Simulation summary

PET-MAD-S 1.6 (machine-learned potential) gives IrSn2Pb2 [Pnc2] a bulk modulus of 49 GPa. PBEsol predicts that a hafnium-for-titanium substitution (Hf<sub>Ti</sub>) in NiScTi [P-62m, No. 189] (1-in-9 replacement) has a substitution energy of 0.09 eV. PBEsol predicts that a zinc-for-manganese substitution (Zn<sub>Mn</sub>) in Al<sub>2</sub>CoIr<sub>2</sub>MnTi<sub>2</sub> [P-4m2, No. 115] (1-in-4 replacement) has a density of states within about 0.4 eV of the Fermi level of 0.439 states/eV per atom, a spin polarisation near the Fermi level of 30.84 %, a net spin moment of the cell of 1.425 μB and a largest spin moment on one atom of 0.662 μB. HSE06 gives a CsI<sub>3</sub>Yb(001) slab [Pnma, No. 62] (8.3 Å thick film) (remark: 4f levels left out) a calculated band gap of 4.78 eV. revTPSS predicts that a neutral zirconium vacancy (V<sub>Zr</sub>) in CaZn<sub>6</sub>Zr<sub>2</sub> [P6/mmm, No. 191] (simulation box of 27 atoms) has a density of states within about 0.4 eV of the Fermi level of 0.705 states/eV per atom. PBEsol predicts that alpha-Sn [Fd-3m] has a density of states within about 0.2 eV of the Fermi level of 0.070 states/eV per atom. HSE06 predicts that mcbirneyite (copper(II) orthovanadate) has a calculated band gap of 2.92 eV. When it is measured, the band gap is 2.18 eV (powder, diffuse reflectance). HSE06 gives a phosphorus-for-copper substitution (P<sub>Cu</sub>) in 3R-copper aluminum oxide (1-in-13 replacement) a lattice constant a of 2.848 Å, a lattice constant c of 17.02 Å, a mean distance from the doped site to its 2 nearest neighbours of 1.931 Å and a change in volume per atom of 0.089 %. optB88-vdW gives a silicon-for-bismuth substitution (Si<sub>Bi</sub>) in Al<sub>2</sub>Bi<sub>2</sub>O<sub>7</sub>Sr [R32, No. 155] (1-in-8 replacement) a net spin moment of the cell of 1 μB and a largest spin moment on one atom of 0.612 μB. PET-OMat-S (machine-learned potential) gives Mo<sub>9</sub>Ta<sub>3</sub>W<sub>4</sub> [Pm-3m, No. 221] a transverse speed of sound in a polycrystal of 2.853 km/s and an elastic Debye temperature of 374.9 K. r²SCAN predicts that an Ag<sub>2</sub>GeK<sub>2</sub>S<sub>4</sub>(001) slab [Fddd, No. 70] (5.2 Å thick film) has a surface energy of 0.24 J/m2. r²SCAN gives a slab cut parallel to the (100) plane of Mo<sub>4</sub>W<sub>5</sub> (approx. thickness 9 Å, Ru instead of the outermost W) a density of states within about 0.2 eV of the Fermi level of 0.734 states/eV per atom.